Calculations on CrMn$_2$GaN (chromium manganese gallium nitride) (Pmm2, no. 25) with DFT (LDA) yield a net magnetic moment μ of 0.4 μB per atom.
Calculations on SrCoGa intermetallic (Pbcm, no. 57) with DFT (PBE) yield a net magnetic moment μ of 0.0 μB per atom.
Calculations on PtFe intermetallic (R$\bar{3}$m, no. 166) (+4.5% shear, axes [0001] and [1$\bar{1}$00]) with DFT (LDA) yield a net magnetic moment μ of 1.5 μB per atom. In experiments on unstrained PtFe (P4/mmm), the saturation moment per atom is 1.7 μB (magnetization).
Calculations on ZrMoMn (Amm2) with DFT (PBE) yield a net magnetic moment μ of 0.0 μB per atom.
With PBE+U, we obtain for Mg$_2$FeNi$_3$O$_8$ (magnesium iron nickel oxide) (R$\bar{3}$m, no. 166) a net magnetic moment μ of 0.6 μB per atom.
Calculations on a sheet of BiVTe3 (on the lattice of BiSbTe3) with HSE03 yield a net magnetic moment μ of 0.4 μB per atom.
With revPBE, we obtain for Gd$_2$AuSn$_4$ intermetallic (P$\bar{4}$m2, no. 115) a net magnetic moment μ of 2.0 μB per atom.
With PBE+U, we obtain for Fe$_2$AlO$_4$ (iron aluminum oxide) (R3m, no. 160) a net magnetic moment μ of 0.1 μB per atom.